Calculated properties

## RbVN2 in I-42d
r2SCAN results
volume per atom: 17 A^3/atom

## YbPt3 in Pm-3m
LAK results
volume per atom: 17 A^3/atom
measured: volume = 16.67 Å³/atom (diffraction)